First-principles data

SnSiO₄ (space group Cmmm, No. 65), +1% (001) biaxial strain; GW (G₀W₀@PBE); calculated band gap 3.94 eV
cubic Rb₂SiF₆; DFT-PBE; mean atomic volume 17.9 Å³/atom
NiSi₂ (space group Fm3̄m, No. 225), at p = 6 GPa; DFT-PBEsol; near-Fermi-level density of states (DOS, window half-width ≈ 0.2 eV) 0.293 states/eV per atom; mean carrier speed at the Fermi energy 6.419 10⁵ m/s
orthorhombic ZnSiN2 (space group Pna21), +0.5% biaxial strain in the (001) plane; TPSS; hole effective mass mh* harmonically averaged over directions 1.130 m0
LaHfN₂ (space group P4/mmm, No. 123); PET-OMat-S (machine-learned potential); elastic stiffness c44 104.9 GPa; Poisson's ratio (Voigt–Reuss–Hill average) 0.257; polycrystalline longitudinal elastic wave velocity vl 5.701 km/s; transverse sound velocity vt of the polycrystalline aggregate 3.260 km/s; Debye temperature from elastic constants 437.3 K
In₂Ga₅N₇ (space group I4̄m2, No. 119); SevenNet-0+D3(BJ) (machine-learned potential); Hill shear modulus 71.64 GPa; Hill Young's modulus EH 187.7 GPa; elastic stiffness c11 284.6 GPa; elastic stiffness c12 66.24 GPa; elastic stiffness c13 138.3 GPa; elastic stiffness c33 229.1 GPa
H₂Sb₂HfO₆ (space group P3̄m1, No. 164); MACE-MPA-0+D3(BJ) (machine-learned potential) (remark: without LO-TO splitting); top zone-centre optical mode 1947 cm^-1
Fe₆AgNi (space group P6̄m2, No. 187); MACE-MPA-0 (machine-learned potential); mean atomic volume 12.6 Å³/atom
Cs₂RbFe₂F₉ (space group P6₃/mmc, No. 194); PBE+U; lattice constant a 6.325 Å; lattice parameter c 15.33 Å
cubic PbHfO₃ (space group Pm3̄m, No. 221); DFT-PBE; calculated band gap 2.40 eV [expt.: PbHfO3 (perovskite, Pbam): band gap = 3.4 eV (optical measurement)]
rock-salt MgSe; HSEsol; calculated band gap 2.64 eV [expt.: MgSe (zinc blende, F-43m): band gap = 4.05 eV (300 K)]
GeSi5N8 (space group Pm), +3% uniaxial strain along [010]; PET-MAD-S 1.6 (machine-learned potential); mean atomic volume 10.9 Å³/atom
In₃GaO₆ (space group R3, No. 146), +2.4% (112̄0) biaxial strain; PET-MAD-S 1.6 (machine-learned potential); elastic strain energy 11.05 meV per atom; average in-plane stress (tensile positive) 6.033 GPa
AuCuSn₂ (space group R3̄, No. 148), +1% (0001) biaxial strain; PW91; mean atomic volume 22.2 Å³/atom
ScB2N3 (space group C2/m); rev-vdW-DF2; mean atomic volume 10.8 Å³/atom
Zr₂TaCo₂Si₃ (space group Cmc2₁, No. 36), +1.6% (001) biaxial strain; DFT-PBEsol; lattice constant a 3.793 Å; cell length b 10.03 Å; lattice parameter c 12.51 Å; theoretical density 7.892 g/cm³; avg. NN distance rNN 2.425 Å; shortest Zr–X distance (X in the first shell) 2.615 Å
SnHgSeTe (space group Pm), -0.8% biaxial strain in the (100) plane; rVV10; mean atomic volume 29.2 Å³/atom
Zr₅NbN₆ (space group P3̄m1, No. 164), fixed Ti₅NbN₆ cell; DFT-PBE; near-Fermi-level density of states (DOS, window half-width ≈ 0.4 eV) 0.285 states/eV per atom
Tl₂ZnCl₄ (space group P2₁, No. 4); HSE06@PBE; calculated band gap 4.90 eV
MgZnSi2O6 (space group Cm), on the lattice of MgZnGe2O6; DFT-PBEsol; avg. NN distance rNN 1.737 Å; mean bond length between the Si site and its 4 nearest neighbours 1.690 Å
rock-salt TiN, -1% (110) biaxial strain; DFT (LDA); near-Fermi-level density of states (DOS, window half-width ≈ 0.2 eV) 0.399 states/eV per atom; mean carrier speed at the Fermi energy 7.343 10⁵ m/s
Hf3ZrO8 (space group Amm2), -0.8% biaxial strain in the (100) plane; PBE0@PBE; calculated band gap 7.10 eV
Li2TaNbO6 (space group R-3); DFT-PBE (remark: without LO-TO splitting); top zone-centre optical mode 868 cm^-1
AgAuTcCl₆ (space group R3, No. 146); DFT (LDA); near-Fermi-level density of states (DOS, window half-width ≈ 0.2 eV) 0.844 states/eV per atom
CoNiCuAl (space group P4mm, No. 99), fixed IrNiCuAl cell; DFT-PBE (remark: doubtful); mean carrier speed at the Fermi energy 2.474 10⁵ m/s
Ba₂LaTaO₆ (space group Fm3̄m, No. 225); DFT-PBEsol; Poisson's ratio (Voigt–Reuss–Hill average) 0.340; polycrystalline longitudinal elastic wave velocity vl 5.342 km/s; transverse sound velocity vt of the polycrystalline aggregate 2.630 km/s; Debye temperature from elastic constants 347.1 K
half-Heusler NbCoSb (space group F-43m); DFT (LDA); near-Fermi-level density of states (DOS, window half-width ≈ 0.2 eV) 1.350 states/eV per atom; mean carrier speed at the Fermi energy 2.226 10⁵ m/s
ZrTi₃Si₈ (space group Amm2, No. 38), uniaxial strain ε = +0.8% along [010]; DFT-r2SCAN; calculated band gap 0.00 eV
Mg₂AsCl (space group R3m, No. 160), +1.5% (0001) biaxial strain; DFT-PBEsol; mean atomic volume 26.1 Å³/atom
Cs6OCl4 (space group R-3c), -2% biaxial strain in the (0001) plane; DFT-PBE; mean atomic volume 39.6 Å³/atom [expt.: unstrained Cs6OCl4 (R-3c): volume = 38.18 Å³/atom (diffraction)]
Sn5Si3 (space group P3m1); GFN1-xTB (tight binding); lowest Γ-point phonon frequency excluding acoustic modes (imaginary reported as negative) 25.13 cm^-1
ScTaO4 (space group P-4m2); r²SCAN0; calculated lowest direct bandgap 5.429 eV